Formula  Symmetry  Theory  Remark  Result  measured
NdGaO3  Pnma  rVV10  -  V/N 12.2 Å3/atom  volume = 11.44 Å³/atom (diffraction)
CuCd(SeO3)2  P21/c  r2SCAN+rVV10  -  formation energy -1.00 eV/atom  -
Th3Si2  P4/mbm  MACE-MPA-0 (a learned potential that was trained on PBE), at its own relaxed structure and not DFT's  -  formation energy -0.66 eV/atom  formation enthalpy = -279.6 kJ/mol (298 K)
rock-salt CoO  Fm-3m  GGA-PBEsol  the mean of the levels into which its lower symmetry splits it; the same as its TO mode, since it is a metal in this method  LO phonon frequency at Γ 361 cm^-1  zone-centre LO phonon = 520 cm⁻¹ (rock-salt, neutron scattering)
SbSeI  Pnma  HSEsol  -  V/N 31.3 Å3/atom  volume = 31.15 Å³/atom (diffraction)
BiMnO3  C2/c  r2SCAN+rVV10  the same as without the splitting, since it is a metal in r²SCAN+rVV10  highest Γ-point phonon frequency including LO-TO splitting 558 cm^-1  -
B2 HfCo  Pm-3m  optB86b-vdW  -  V/N 15.2 Å3/atom  volume = 15.84 Å³/atom (diffraction)
hexagonal close-packed Tm  -  PBE+D3  -  V/N 29.1 Å3/atom  volume = 30.10 Å³/atom (diffraction)
Cs2HgSe2  Pbam  LAK  -  cell length a 8.373 Å; b lattice parameter 10.507 Å; cell length c 4.822 Å  a = 8.185, b = 10.33, c = 4.711 Å (100 K, diffraction, on the paper's own axes)
celestite (SrSO4)  -  r2SCAN+D3  -  bulk elastic modulus 71 GPa  bulk modulus = 81.8 GPa (celestite, single crystal, 298 K, adiabatic)
A15 V3Ga  -  HSEsol  -  cell length a 4.825 Å  a = 4.816 Å (A15)
ZrTe3O8  Ia-3  r²SCAN  -  formation energy -1.75 eV/atom  -
ZrI3  Pmmn  r²SCAN  -  theoretical band gap 0.43 eV  -
LiH  Fm-3m  revPBE  -  shear modulus of a randomly oriented polycrystal 39.4 GPa; isotropic Young's modulus 85.0 GPa; Poisson's ratio of a randomly oriented polycrystal 0.0787; elastic tensor component C11 74.4 GPa; elastic tensor component C12 13.2 GPa; elastic tensor component C13 13.2 GPa  shear modulus = 35.6 GPa (polycrystal, 298 K, 7Li isotope, ultrasound), Young's modulus = 79.3 GPa (polycrystal, 298 K, 7Li isotope, Voigt average of single-crystal constants, ultrasound), Poisson's ratio = 0.106 (isotropic average of measured elastic constants), C11 = 63.6 GPa (single crystal, ultrasonic sound velocity), C12 = 14.76 GPa (single crystal, 298 K, natural Li isotopes, adiabatic)
hcp Hf  P6_3/mmc  r2SCAN+D4  -  shear modulus of a randomly oriented polycrystal 62.3 GPa; isotropic Young's modulus 157 GPa; Poisson's ratio of a randomly oriented polycrystal 0.264; elastic tensor component C11 194 GPa; elastic tensor component C12 72.9 GPa; elastic tensor component C13 65.9 GPa  shear modulus = 56 GPa (hcp, polycrystal, 298 K), Young's modulus = 138 GPa (hcp), Poisson's ratio = 0.28 (Voigt-Reuss-Hill average from elastic constants), C11 = 181 GPa (hexagonal, single crystal, 298 K), C12 = 77.2 GPa (α, hcp, single crystal, 298 K, adiabatic), C13 = 66.1 GPa (single crystal, 300 K)
HgCdSBr  Cmmm  optB86b-vdW  -  cell length a 9.485 Å; b lattice parameter 16.636 Å; cell length c 5.500 Å  -